Crystal; Space group; System; Theory; Remark; Result; observed
AcInSe2; P21/m; on the lattice of AcInTe2; r2SCAN; -; static dielectric constant 36.1; -
trigonal AlB2As3; #156; -; PET-OMat-S (machine-learned potential); -; volume 17.0 Å³ per atom; -
Ti2Fe3P2; R3m; on the lattice of Ti2Ru3P2; PBEsol; -; lowest optical phonon at the zone centre (negative if imaginary) 143.6 cm⁻¹; -
trigonal Zr2Hf2CN3; #156; -; SevenNet-l3i5 (machine-learned potential); -; volume 12.3 Å³ per atom; -
tetragonal Mo3Nb5; #123; -; r2SCAN+SOC; -; calculated band gap 0.00 eV; -
tetragonal GaAgO2; #122; +1.2% uniaxial strain along [110]; HSE06; -; calculated band gap 1.63 eV; unstrained GaAgO2 (3-layer polytype, R-3m): band gap 2.5 eV (powder, diffuse reflectance)
tetragonal GaV4Si; #123; -; r2SCAN; without LO-TO splitting; highest zone-center phonon frequency 378 cm⁻¹; -
trigonal AlB3P2As2; #156; -; LDA; -; volume 14.1 Å³ per atom; -